Calculated properties

Task: estimate the DFT-HSE06 result for orthorhombic Sn2Pd3Ni5Sr4Ge6 (space group Fmm2).
Answer: density of states within about 0.4 eV of the Fermi energy 0.444 states/eV per atom

Q: What does DFT-PBEsol give for trigonal CuNi2Sc3 (space group P-3m1)?
A: The density of states within about 0.4 eV of the Fermi energy is 0.714 states/eV per atom, the Voigt–Reuss–Hill shear modulus is 45.69 GPa, the Hill-averaged Young's modulus is 120.7 GPa, the elastic stiffness coefficient c11 is 175.5 GPa, the elastic stiffness coefficient c12 is 83.21 GPa and the elastic stiffness coefficient c13 is 77.79 GPa.

Q: What does HISS give for tetragonal Co4Pd4Si3Ge (space group I4mm) (at the lattice parameters of Pd4Pt4Si3Ge)?
A: The density of states within about 0.4 eV of the Fermi energy is 0.344 states/eV per atom, the spin polarisation in the vicinity of the Fermi level is -9.75 % and the maximum site-projected spin moment is 1.702 μ_B.

Task: estimate the DFT-r2SCAN result for orthorhombic PbCo6Fe5 (space group Immm) (at the lattice parameters of Fe5Co6Ga).
Answer: density of states within about 0.4 eV of the Fermi energy 0.449 states/eV per atom, spin polarisation in the vicinity of the Fermi level -39.78 % and maximum site-projected spin moment 3.092 μ_B

Q: What does DFT-r2SCAN give for monoclinic Al4Fe3 (space group C2/m)?
A: The density of states within about 0.4 eV of the Fermi energy is 0.490 states/eV per atom and the maximum site-projected spin moment is 2.343 μ_B.

Task: estimate the DFT-HSE06 result for tetragonal Zn2Ca2Sr3Ba5 (space group I4mm) (ordering with I4mm symmetry, 53% of pairs unlike).
Answer: density of states within about 0.4 eV of the Fermi energy 1.051 states/eV per atom

Task: estimate the DFT-PBEsol result for tetragonal Ni3B (space group I-42m) (at the lattice parameters of Fe3B).
Answer: density of states within about 0.4 eV of the Fermi energy 0.858 states/eV per atom

Task: estimate the N12 result for monoclinic SnAu2SrBa (space group C2) (ordering with Imm2 symmetry, 100% of pairs unlike).
Answer: density of states within about 0.4 eV of the Fermi energy 0.405 states/eV per atom

Q: What does DFT-PBEsol give for SrCd6ZnAg3 (space group Amm2) (at 6 GPa)?
A: The density of states within about 0.4 eV of the Fermi energy is 0.380 states/eV per atom.

Task: estimate the DFT-PBEsol result for CaLaPt2Ni6B2 (space group P6/mmm).
Answer: density of states within about 0.4 eV of the Fermi energy 0.453 states/eV per atom

In experiments on FeRbCl3 (P63/mmc), the ordered moment is 2 μB (for Fe, 1.6 K, neutron powder diffraction).
Task: estimate the MS1 result for cubic FeRbCl3 (space group Pm-3m).
Answer: density of states within about 0.4 eV of the Fermi energy 0.836 states/eV per atom and maximum site-projected spin moment 3.558 μ_B

Q: What does DFT-PBEsol give for MnAg10 (space group C2/m) (on the lattice of MnPd10)?
A: The density of states within about 0.4 eV of the Fermi energy is 0.296 states/eV per atom, the spin polarisation in the vicinity of the Fermi level is -15.49 % and the maximum site-projected spin moment is 3.718 μ_B.

Q: What does EV93 give for monoclinic Ni3Pt4Ir2Fe3 (space group P2/m) (at the lattice parameters of Fe3Co2Pt4Ni3)?
A: The density of states within about 0.4 eV of the Fermi energy is 0.862 states/eV per atom, the spin polarisation in the vicinity of the Fermi level is -14.70 % and the maximum site-projected spin moment is 3.062 μ_B.

When Co2B (tetragonal CuAl2-type, I4/mcm) is measured, the ordered moment is 0.8 μB (for Co).
Task: estimate the DFT-PBEsol result for Co2B (space group I4/mcm) (spins alternating (001) planes).
Answer: density of states within about 0.4 eV of the Fermi energy 1.444 states/eV per atom, maximum site-projected spin moment 0.353 μ_B and energy relative to the ferromagnetically initialized state 51.54 meV per Co atom

Q: What does MS2 give for orthorhombic PtCdSi (space group Pnma) (at the lattice parameters of MgPtSi)?
A: The density of states within about 0.4 eV of the Fermi energy is 0.310 states/eV per atom.

Q: What does DFT-r2SCAN give for orthorhombic PdNbSi (space group Pnma) (+2.4% biaxial strain parallel to (010), zero out-of-plane strain)?
A: The density of states within about 0.4 eV of the Fermi energy is 0.543 states/eV per atom and the average in-plane normal stress (+ tensile, − compressive) is 9.299 GPa.

Task: estimate the DFT-PBEsol result for orthorhombic InAgSe2 (space group Imma).
Answer: density of states within about 0.4 eV of the Fermi energy 0.292 states/eV per atom and relative energy E_rel (reference: R-3m ordering) 10.83 meV/atom

Q: What does DFT-HSE06 give for monoclinic NiPtMo4 (space group Pm) (at the lattice parameters of Ru4PtNi)?
A: The density of states within about 0.4 eV of the Fermi energy is 0.592 states/eV per atom.

Task: estimate the DFT (LDA) result for Cr2NiCu (space group P4/mmm).
Answer: density of states within about 0.4 eV of the Fermi energy 1.105 states/eV per atom, maximum site-projected spin moment 0.614 μ_B, MAE (positive for easy axis) 0.005 meV/atom, magnetocrystalline anisotropy energy density (positive for an easy axis) 0.075 MJ/m³ and orbital magnetic moment of the most magnetic element -0.001 μ_B

Task: estimate the DFT-PBEsol result for trigonal GePb8C3 (space group P3m1).
Answer: density of states within about 0.4 eV of the Fermi energy 0.424 states/eV per atom

Task: estimate the DFT-r2SCAN result for Cu3AsS4 (space group Pc).
Answer: density of states within about 0.4 eV of the Fermi energy 0.607 states/eV per atom and relative energy E_rel (reference: Pmn21 ordering) 74.93 meV/atom

Task: estimate the BEEF-vdW result for orthorhombic InIrPdCa2 (space group Pnma).
Answer: density of states within about 0.4 eV of the Fermi energy 0.458 states/eV per atom

Task: estimate the rVV10 result for trigonal NbHfS4 (space group P-3m1).
Answer: density of states within about 0.4 eV of the Fermi energy 0.377 states/eV per atom, Voigt–Reuss–Hill shear modulus 28.04 GPa, Hill-averaged Young's modulus 69.20 GPa, elastic stiffness coefficient c11 142.2 GPa, elastic stiffness coefficient c12 30.56 GPa and elastic stiffness coefficient c13 12.68 GPa

Task: estimate the DFT-r2SCAN result for orthorhombic In2Au (space group Pnma) ((100)-plane biaxial strain: +1.6%).
Answer: density of states within about 0.4 eV of the Fermi energy 0.387 states/eV per atom, total energy per atom referenced to zero strain 3.033 meV/atom and average in-plane normal stress (+ tensile, − compressive) 1.069 GPa